DFT (PBEsol) gives MgHfN2 in P3m1 (-0.5% biaxial strain in the (11-20) plane) a mean atomic volume of 12.2 Å3/atom.
PBEsol+D3(BJ) gives antifluorite Mg2C (uniaxial strain ∥ [111]: -1%) a mean atomic volume of 12.8 Å3/atom.
SevenNet-l3i5 (machine-learned potential) gives TiMoWO9 in P4mm a mean atomic volume of 14.7 Å3/atom.
DFT (r2SCAN) predicts that Hf3ZrPd4Ge4 in Cm (+0.5% uniaxial strain along [100]) has a mean atomic volume of 17.6 Å3/atom.
DFT (r2SCAN) predicts that Ca5Au4Pb in #123 has a mean atomic volume of 24.8 Å3/atom.
r²SCAN+rVV10 predicts that PbAs4Se7 in #164 has a mean atomic volume of 23.9 Å3/atom.
MACE-MPA-0 (machine-learned potential) gives Pb7SnSe8 in #225 a mean atomic volume of 29.9 Å3/atom.
PET-OMat-S (machine-learned potential) predicts that Mg4LaAl3 in P4/mmm has a mean atomic volume of 24.1 Å3/atom.
DFT (PBEsol) gives Ca2Pt2Hg in Immm a mean atomic volume of 21.7 Å3/atom.
hybrid DFT (HSE06) predicts that Y4Pt3Ga in #25 has a mean atomic volume of 22.5 Å3/atom.
DFT (r2SCAN) predicts that BaPb3 in #166 (biaxially strained by +1.6% in the (0001) plane) has a mean atomic volume of 35.0 Å3/atom.
DFT (PBEsol) predicts that Nb9AsO25 in #85 (uniaxial strain ∥ [110]: -1.5%) has a mean atomic volume of 13.4 Å3/atom.
HISS gives TaCo in R-3m (remark: doubtful: it relaxed to a cell whose proportions differ from the given one's by over 8%) a mean atomic volume of 15.6 Å3/atom.
DFT (PBEsol) predicts that MgCuHfO4 in Imma has a mean atomic volume of 11.5 Å3/atom.
r²SCAN+D3(BJ) predicts that ordered PtS0.25Se1.5Te0.25 in #156 has a mean atomic volume of 21.1 Å3/atom.
r²SCAN+rVV10 gives ReSnTeS2Se in #8 a mean atomic volume of 23.7 Å3/atom.
DFT (PBEsol) predicts that ErCuO3 in #167 (remark: not the ground state) has a mean atomic volume of 10.4 Å3/atom.
PET-OMat-S (machine-learned potential) gives RbBiCl6 in #166 a mean atomic volume of 36.3 Å3/atom.
DFT (r2SCAN) gives ordered Mg0.5Cd0.5TlF3 in #123 (P = 3 GPa) a mean atomic volume of 14.9 Å3/atom.
SevenNet-0+D3(BJ) (machine-learned potential) predicts that C6H6N4O2 in #2 (biaxially strained by +1% in the (100) plane) has a mean atomic volume of 9.4 Å3/atom. Experimentally, unstrained C6H6N4O2 (P-1) has a volume of 9.31 Å³/atom (153 K, diffraction).
DFT (PBEsol) predicts that ordered Si0.2Ge0.8 in #166 (biaxially strained by -2% in the (11-20) plane) has a mean atomic volume of 21.5 Å3/atom.
DFT (PBEsol) predicts that ScZrNO2 in #24 has a mean atomic volume of 12.3 Å3/atom.
PET-MAD-S 1.6 (machine-learned potential) gives Li2InBS4 in #39 a mean atomic volume of 19.0 Å3/atom.
rVV10 gives XeF4 in #87 (P = 2 GPa) a mean atomic volume of 14.5 Å3/atom.
DFT (PBEsol) predicts that MoCr3 in #63 has a mean atomic volume of 12.3 Å3/atom.
DFT (r2SCAN) predicts that Ti2TaNi in Ama2 has a mean atomic volume of 15.3 Å3/atom.
DFT (r2SCAN) gives orthorhombic CdP2 a mean atomic volume of 23.3 Å3/atom. In experiments on it, the volume is 23.07 Å³/atom (diffraction).
PET-MAD-S 1.6 (machine-learned potential) gives Sc4Ru3Pd in Cmmm a mean atomic volume of 16.6 Å3/atom.
DFT (PBEsol) gives HfNb2P in #63 (biaxially strained by +4.5% in the (001) plane) a mean atomic volume of 17.9 Å3/atom.
hybrid DFT (HSE06) predicts that BeHg3Te4 in #121 has a mean atomic volume of 31.5 Å3/atom.
MS0 predicts that Mo2GaC MAX phase in #194 has a mean atomic volume of 13.1 Å3/atom.
hybrid DFT (HSE06) gives Au5PbGe in #123 a mean atomic volume of 20.0 Å3/atom.